First-principles data

## fcc vanadium dihydride
revPBE results
average volume per atom: 6.4 Å^3/atom
experiment: volume 6.49 Å³/atom (diffraction)

## rock-salt BaTe (Fm-3m)
rSCAN results
average volume per atom: 44.3 Å^3/atom
experiment: volume 42.62 Å³/atom (diffraction)

## rutile-type silicon dioxide, -3.6% uniaxial strain parallel to [110]
PBEsol results
average volume per atom: 7.6 Å^3/atom
experiment: unstrained SiO2 (P42/mnm): volume 7.77 Å³/atom (diffraction)

## bulk Janus 2H-MoSSe, +1% (0001) biaxial strain
PET-MAD-S 1.6+D3(BJ) (machine-learned potential) results
average volume per atom: 19.4 Å^3/atom

## C15 Ir2Y
MS2 results
average volume per atom: 17.6 Å^3/atom
experiment: volume 17.58 Å³/atom (diffraction)

## AlRu2Ti3 (P4/mmm)
r²SCAN results
average volume per atom: 14.9 Å^3/atom

## alpha-boron, -0.8% (10-10) biaxial strain
PBEsol results
average volume per atom: 7.1 Å^3/atom
experiment: unstrained B (R-3m): volume 7.32 Å³/atom (diffraction)

## AlIn2P3 (P-3m1)
PBEsol results
average volume per atom: 18.8 Å^3/atom

## Nb (Im-3m)
PBE results
average volume per atom: 18.1 Å^3/atom
experiment: volume 17.98 Å³/atom (diffraction)

## C2HfTi (I41/amd)
r²SCAN results
average volume per atom: 11.4 Å^3/atom

## AlGaO3 (R3m)
rev-vdW-DF2 results
average volume per atom: 10.3 Å^3/atom

## Al2AsP (P-4m2)
PBE results
average volume per atom: 22.2 Å^3/atom

## BGaP3Sb (P3m1)
PBEsol results
average volume per atom: 19.2 Å^3/atom

## AgCu2Ni (I4/mmm)
r²SCAN results
average volume per atom: 12.6 Å^3/atom

## GeSSeSn (R3m)
PET-OMat-S (machine-learned potential) results
average volume per atom: 24.7 Å^3/atom

## D022 Ga3Nb
r²SCAN results
average volume per atom: 15.7 Å^3/atom
experiment: volume 15.69 Å³/atom (diffraction)

## A15 GaNb3
PBE results
average volume per atom: 17.3 Å^3/atom
experiment: volume 17.21 Å³/atom (diffraction)

## rock-salt zirconium mononitride, +2.4% (001) biaxial strain
PBEsol results
average volume per atom: 12.2 Å^3/atom
experiment: unstrained ZrN (Fm-3m): volume 11.99 Å³/atom (diffraction)

## K2PtCl6-type Cl6Rb2W
r²SCAN results
average volume per atom: 27.4 Å^3/atom
experiment: volume 27.42 Å³/atom (293 K, diffraction)

## MgCNi3 (Pm-3m)
PBE results
average volume per atom: 11.1 Å^3/atom

## MgZnO2 (P-4m2), -2% biaxial strain in the (100) plane
PBE results
average volume per atom: 12.2 Å^3/atom

## Hg2Pd (P4/mmm)
PBEsol results
average volume per atom: 21.8 Å^3/atom

## B2 GaRu, under 6 GPa pressure
LDA results
average volume per atom: 12.8 Å^3/atom
experiment: GaRu (Pm-3m) at ambient pressure: volume 13.64 Å³/atom (diffraction)

## rock-salt ScN (Fm-3m), -1.2% biaxial strain in the (001) plane
r²SCAN results
average volume per atom: 11.2 Å^3/atom
experiment: unstrained ScN (Fm-3m): volume 10.94 Å³/atom (diffraction)